Computed values

AlInGa₂O₆ [Cm, No. 8] by DFT (PBE) → volume 11.6 Å³/atom
ordered Al₀.₅In₀.₅N [P4/mmm, No. 123] by PET-MAD-S 1.6 (machine-learned potential) → volume 10.6 Å³/atom
Nb₂WTaMo [Amm2, No. 38] by DFT (r2SCAN) → volume 17.0 Å³/atom
L12 Fe₃Ge by DFT (PBEsol) → volume 11.5 Å³/atom; vs experiment: Fe3Ge (P63/mmc): volume = 12.21 Å³/atom (diffraction)
PdNi₄ [C2/m, No. 12] by DFT (PBEsol) → volume 11.3 Å³/atom
SnPtS2Se2 [C2/m] by PBE+D3(BJ) → volume 22.4 Å³/atom
KAg₃Se₂ [C2/m, No. 12] by LAK → volume 25.9 Å³/atom; vs experiment: volume = 23.98 Å³/atom (diffraction)
ordered Ge₀.₂Si₀.₈ [C2, No. 5] by PET-OMAD-S (machine-learned potential) → volume 20.5 Å³/atom
TaNb [Cmmm] by PET-MAD-S 1.6 (machine-learned potential) → volume 18.2 Å³/atom
ordered Mg₀.₅Zn₀.₅S [P4̄m2, No. 115] by DFT (PBE) → volume 21.6 Å³/atom
CoAgAl₂ [P4/mmm, No. 123] by PET-OMat-S (machine-learned potential) → volume 14.1 Å³/atom
Cs₉K₃In₂As₆ [Pm, No. 6] by DFT (PBE) → volume 41.8 Å³/atom
ScInGaAlN4 [Pm] by DFT (r2SCAN) → volume 12.8 Å³/atom
Al₅GaP₂As₃Sb [Cm, No. 8] by GFN1-xTB (tight binding) → volume 22.3 Å³/atom
In₂GaAlP₄ [Cm, No. 8] by PET-OMAD-S (machine-learned potential) → volume 22.7 Å³/atom
carborundum (SiC) [R3m, No. 160] by SevenNet-0+D3(BJ) (machine-learned potential) → volume 10.4 Å³/atom; vs experiment: SiC (P3m1): volume = 10.33 Å³/atom (diffraction)
bismuth orthovanadate (BiVO₄) [P4/nbm, No. 125] by DFT (r2SCAN) → volume 12.6 Å³/atom; vs experiment: BiVO4 (Pbcn): volume = 13.46 Å³/atom (diffraction)
Zr2S2SeTe [Pm] by PBE+D3(BJ) → volume 24.4 Å³/atom
2H-tungsten telluride by rev-vdW-DF2 → volume 25.5 Å³/atom
Y6Cd2AlGaS14 [P3] by PET-MAD-S 1.6 (machine-learned potential) → volume 21.3 Å³/atom
Ba₃SrSn₄O₁₂ [Pmm2, No. 25] by rigid-ion Morse (force field) (remark: doubtful) → volume 13.9 Å³/atom
ordered Zn₀.₇₅Cd₀.₂₅Te [P4̄3m, No. 215] by PET-MAD-S 1.6 (machine-learned potential) → volume 30.1 Å³/atom
Fe₅Ni [Cmmm, No. 65] by DFT (PBE) → volume 11.6 Å³/atom
cesium lead trichloride (CsPbCl₃) [R3m, No. 160] by SevenNet-0+D3(BJ) (machine-learned potential) → volume 36.6 Å³/atom; vs experiment: CsPbCl3 (Pm-3m): volume = 35.22 Å³/atom (diffraction)
GeSiO4 [C2221] by DFT (r2SCAN) → volume 14.3 Å³/atom
Cs₂InAlCl₆ [Fm3̄m, No. 225] by DFT (PBE) → volume 32.0 Å³/atom
ReCoP [Pnma, No. 62] by DFT (PBE) → volume 11.9 Å³/atom
ZrHfGeSiO₈ [Pmmm, No. 47] by AM05 → volume 10.9 Å³/atom
Mg2SnZnO4 [P4/mmm] by MACE-MPA-0 (machine-learned potential) → volume 11.8 Å³/atom
Ga₃Al₃As₂N₄ [Cm, No. 8] by PET-OMAD-S (machine-learned potential) → volume 13.9 Å³/atom
tin(II) sulfide (SnS) [Pnma, No. 62] by DFT (LDA) → volume 23.0 Å³/atom; vs experiment: volume = 24.31 Å³/atom (diffraction)
InGa₅P₃Sb₃ [Cm, No. 8] by WC → volume 25.4 Å³/atom